Simulation summary

compound	space group	method	volume [Å³/atom]	experiment
NiSi2	I4/mcm	MACE-MPA-0 (machine-learned potential)	12.6	NiSi2 (Fm-3m): volume 13.17 Å³/atom (diffraction)